{"formula": "ordered Mg0.5Zn0.5Se", "sg": "P3m1", "case": "Ga atom occupying a Mg lattice site (GaMg), 25% Ga doping", "xc": "RPBE", "calculated maximum gap around the Fermi energy [eV]": 1.250, "calculated energy separation between the highest filled and lowest empty states [eV]": 0.000}
{"formula": "As2 Ga3 P1", "sg": "Cm", "xc": "hybrid DFT (HSE06)", "calculated maximum gap around the Fermi energy [eV]": 1.587, "calculated energy separation between the highest filled and lowest empty states [eV]": 1.587}
{"formula": "W2SSe3", "sg": "P3m1", "xc": "hybrid DFT (HSE06)", "calculated maximum gap around the Fermi energy [eV]": 1.441, "calculated energy separation between the highest filled and lowest empty states [eV]": 1.441}
{"formula": "argutite (GeO2)", "case": "Bi atom occupying a Ge lattice site (BiGe), site fraction 1/8", "xc": "DFT (LDA)", "calculated maximum gap around the Fermi energy [eV]": 0.249, "calculated energy separation between the highest filled and lowest empty states [eV]": 0.000, "experiment": "undoped GeO2 (rutile, P42/mnm): band gap = 4.68 eV"}
{"formula": "Mo4Se7Te", "sg": "P3m1", "xc": "DFT (PBEsol)", "calculated maximum gap around the Fermi energy [eV]": 0.490, "calculated energy separation between the highest filled and lowest empty states [eV]": 0.490}
{"formula": "Hf3 N8 Si3", "sg": "R-3m", "case": "O atom occupying a N lattice site (ON) (next to 1 Hf and 3 Si), site fraction 1/16", "xc": "DFT (PBE)", "calculated maximum gap around the Fermi energy [eV]": 1.426, "calculated energy separation between the highest filled and lowest empty states [eV]": 0.000}
{"formula": "Al1 As6 Ga5", "sg": "P3m1", "xc": "DFT (r2SCAN)", "calculated maximum gap around the Fermi energy [eV]": 1.043, "calculated energy separation between the highest filled and lowest empty states [eV]": 1.043}
{"formula": "ordered In0.5Ga0.5Se", "sg": "P3m1", "xc": "HSE06@PBE", "calculated maximum gap around the Fermi energy [eV]": 1.150, "calculated energy separation between the highest filled and lowest empty states [eV]": 1.150}
{"formula": "rutile-type NiF2", "case": "neutral H in an interstitial position (H(i)), periodic cell with 24 atoms", "xc": "DFT (PBEsol)", "calculated maximum gap around the Fermi energy [eV]": 0.944, "calculated energy separation between the highest filled and lowest empty states [eV]": 0.000, "experiment": "undoped NiF2 (P42/mnm): band gap = 9.0 eV"}
{"formula": "ordered Hf0.75Zr0.25O2", "sg": "Pmm2", "case": "N atom occupying an O lattice site (NO) (site 6 of 6), site fraction 1/16", "xc": "DFT (PBEsol)", "calculated maximum gap around the Fermi energy [eV]": 2.890, "calculated energy separation between the highest filled and lowest empty states [eV]": 0.236}
{"formula": "willemite-II Si3N4", "sg": "I-43d", "xc": "WC", "calculated maximum gap around the Fermi energy [eV]": 3.868, "calculated energy separation between the highest filled and lowest empty states [eV]": 3.868, "experiment": "Si3N4 (amorphous): band gap = 5.0 eV (stoichiometric)"}
{"formula": "tetragonal Pb3O4", "case": "Ga atom occupying a Pb lattice site (GaPb) (6-fold site), site fraction 1/12", "xc": "DFT (PBEsol)", "calculated maximum gap around the Fermi energy [eV]": 1.195, "calculated energy separation between the highest filled and lowest empty states [eV]": 0.000, "experiment": "undoped Pb3O4 (red lead, P42/mbc): band gap = 2.25 eV"}
{"formula": "Pb2SeTe", "sg": "P1", "case": "neutral Pb vacancy (site 6 of 6), 24-atom cell", "xc": "DFT (PBEsol)", "calculated maximum gap around the Fermi energy [eV]": 0.531, "calculated energy separation between the highest filled and lowest empty states [eV]": 0.000, "experiment": "undoped PbSe0.5Te0.5 (alloy, Fm-3m): band gap = 0.3 eV (300 K, optical gap)"}
{"formula": "ordered Mg0.5Cd0.5Ga2O4", "sg": "F-43m", "xc": "HSE06@PBE", "calculated maximum gap around the Fermi energy [eV]": 3.886, "calculated energy separation between the highest filled and lowest empty states [eV]": 3.886}
{"formula": "ordered Hf0.5Zr0.5O2", "sg": "Pc", "case": "neutral antisite Hf on the Zr sublattice (HfZr), periodic cell with 24 atoms", "xc": "HSE06@PBE", "calculated maximum gap around the Fermi energy [eV]": 6.084, "calculated energy separation between the highest filled and lowest empty states [eV]": 6.084}
{"formula": "Se1 Te2 Zn3", "sg": "P3m1", "case": "neutral antisite Te on the Se sublattice (TeSe) (site 2 of 2), periodic cell with 36 atoms", "xc": "HSE06@PBE", "calculated maximum gap around the Fermi energy [eV]": 1.583, "calculated energy separation between the highest filled and lowest empty states [eV]": 1.583}
{"formula": "W4S5Se3", "sg": "Pm", "xc": "DFT (PBEsol)", "calculated maximum gap around the Fermi energy [eV]": 0.906, "calculated energy separation between the highest filled and lowest empty states [eV]": 0.906}
{"formula": "Ga4NP3", "sg": "P-4m2", "case": "neutral P-on-N antisite, 32-atom cell", "xc": "DFT (PBEsol)", "calculated maximum gap around the Fermi energy [eV]": 0.628, "calculated energy separation between the highest filled and lowest empty states [eV]": 0.628}
{"formula": "ordered Hf0.25Ti0.75O2", "sg": "C222", "case": "neutral vacant O site (VO) (site 1 of 3), periodic cell with 36 atoms", "xc": "HSEsol", "calculated maximum gap around the Fermi energy [eV]": 2.882, "calculated energy separation between the highest filled and lowest empty states [eV]": 0.741, "total magnetization of the cell [Bohr magnetons]": 0.006, "maximum local spin moment [Bohr magnetons]": 0.001}
{"formula": "Hf1 S4 Sn1", "sg": "P-3m1", "case": "neutral antisite Sn on the Hf sublattice (SnHf), periodic cell with 24 atoms", "xc": "r2SCAN+D3(BJ)", "calculated maximum gap around the Fermi energy [eV]": 0.444, "calculated energy separation between the highest filled and lowest empty states [eV]": 0.444}
{"formula": "Ga3 N4 Y1", "sg": "P3m1", "case": "Si atom occupying a Ga lattice site (SiGa) (site 1 of 3), site fraction 1/12", "xc": "DFT (PBE)", "calculated maximum gap around the Fermi energy [eV]": 1.297, "calculated energy separation between the highest filled and lowest empty states [eV]": 0.000}
{"formula": "Al1 As3 In2", "sg": "P3m1", "xc": "hybrid DFT (HSE06)", "calculated maximum gap around the Fermi energy [eV]": 1.009, "calculated energy separation between the highest filled and lowest empty states [eV]": 1.009}
{"formula": "ordered W0.75Mo0.25Se2", "sg": "P-6m2", "case": "neutral vacant Se site (VSe) (site 1 of 4), periodic cell with 36 atoms", "xc": "rev-vdW-DF2", "calculated maximum gap around the Fermi energy [eV]": 0.691, "calculated energy separation between the highest filled and lowest empty states [eV]": 0.691}
{"formula": "C4 Si3 Ti1", "sg": "P3m1", "case": "N atom occupying a C lattice site (NC) (site 4 of 4), site fraction 1/16", "xc": "vdW-DF-cx", "calculated maximum gap around the Fermi energy [eV]": 0.996, "calculated energy separation between the highest filled and lowest empty states [eV]": 0.000}